How well do first-principles methods describe CuC3N7H4 (P-1)?

Volume
- calculated, r2SCAN+rVV10: 10.85 Å³/atom
- measured: 11.46 Å³/atom (173 K, diffraction)